Simulation summary

Calculations on Y2Co2Te (P-6m2, #187) with HSE06 (remark: doubtful) yield an elastic stiffness coefficient c44 of 42.46 GPa, a Poisson's ratio (Hill) of 0.342, a longitudinal wave velocity of the polycrystalline aggregate of 4.296 km s⁻¹, a polycrystalline transverse sound velocity of 2.105 km s⁻¹ and a Debye temperature from elastic wave velocities of 248.5 K.

Calculations on AgLaYAl (F-43m) with HISS yield an elastic stiffness coefficient c44 of 38.77 GPa, a Poisson's ratio (Hill) of 0.279, a longitudinal wave velocity of the polycrystalline aggregate of 4.222 km s⁻¹, a polycrystalline transverse sound velocity of 2.336 km s⁻¹ and a Debye temperature from elastic wave velocities of 259.5 K.

Calculations on TaFe2Rh (I4/mmm, #139) with MACE-MPA-0 (machine-learned potential) yield an elastic stiffness coefficient c44 of 105.0 GPa and a Poisson's ratio (Hill) of 0.348.

With PET-OMat-S (machine-learned potential), we obtain for Pd2Si3 (P6_3/mmc, #194) an elastic stiffness coefficient c44 of 44.38 GPa, a Poisson's ratio (Hill) of 0.379, a longitudinal wave velocity of the polycrystalline aggregate of 5.411 km s⁻¹, a polycrystalline transverse sound velocity of 2.391 km s⁻¹ and a Debye temperature from elastic wave velocities of 318.1 K.

Calculations on ordered In0.4Ga0.4Al0.2P (I-4m2, #119) with PET-OMAD-S (machine-learned potential) yield an elastic stiffness coefficient c44 of 46.05 GPa, a Poisson's ratio (Hill) of 0.290, a theoretical Vickers hardness (H_v, empirical model) of 5.411 GPa, a longitudinal wave velocity of the polycrystalline aggregate of 5.417 km s⁻¹, a polycrystalline transverse sound velocity of 2.948 km s⁻¹ and a Debye temperature from elastic wave velocities of 348.4 K.

With PBEsol, we obtain for NaCl-type tin arsenide an elastic stiffness coefficient c44 of 23.15 GPa, a Poisson's ratio (Hill) of 0.290, a longitudinal wave velocity of the polycrystalline aggregate of 4.203 km s⁻¹, a polycrystalline transverse sound velocity of 2.285 km s⁻¹ and a Debye temperature from elastic wave velocities of 265.6 K. When SnAs (Fm-3m) is measured, the Debye temperature is 204 K (single crystal, calorimetric, T^3 term of low-temperature specific heat).

Calculations on ordered Cd0.25Mg0.75O (P-4m2, #115) with PET-OMat-S (machine-learned potential) yield an elastic stiffness coefficient c44 of 57.11 GPa, a Poisson's ratio (Hill) of 0.338, a longitudinal wave velocity of the polycrystalline aggregate of 6.414 km s⁻¹, a polycrystalline transverse sound velocity of 3.171 km s⁻¹ and a Debye temperature from elastic wave velocities of 446.7 K.

With EAM (force field), we obtain for Ta2W2Ti (I4mm, #107) an elastic stiffness coefficient c44 of 112.8 GPa, a Poisson's ratio (Hill) of 0.311, a longitudinal wave velocity of the polycrystalline aggregate of 4.628 km s⁻¹, a polycrystalline transverse sound velocity of 2.422 km s⁻¹ and a Debye temperature from elastic wave velocities of 314.1 K.